Computed values

crystal  symmetry  system  method  result  experiment
zinc-blende BeS  -  -  WC  V/N 14.3 A^3/atom  -
V-Rh compound V₂Rh  Fd3̄m, #227  in the Fe₂Rh lattice  PET-OMat-S (machine-learned potential)  lowest Γ-point phonon frequency excluding acoustic modes (imaginary reported as negative) 160.7 cm-1  -
ClCsHRb  R3m, #160  under biaxial strain of +1.6% in the (0001) plane, other dimensions fixed  r2SCAN  lowest Γ-point phonon frequency excluding acoustic modes (imaginary reported as negative) 48.30 cm-1  -
HgMg3Te3Se  Pm  -  LDA  formation energy per atom -0.72 eV/atom  -
InAs (indium arsenide)  Cmc2₁, #36  -  r²SCAN+D3(BJ)  V/N 28.1 A^3/atom  InAs (F-43m): volume = 27.79 Å³/atom (diffraction)
Mg-Au-Ag compound Mg₂AuAg  P4/mmm, #123  -  r2SCAN  electrical resistivity at 300 K 5.1 micro-ohm cm  -
MgZnO₂ (magnesium zinc oxide)  C2/m, #12  ε_[010] = -3%, uniaxial  HSEsol  calculated electronic band gap 3.93 eV  Mg0.5Zn0.5O (alloy): band gap = 4.5 eV (film)
Ba₂PdAuP₂ (barium palladium gold phosphide)  P6̄m2, #187  at 6 GPa  PBEsol  V/N 22.5 A^3/atom  -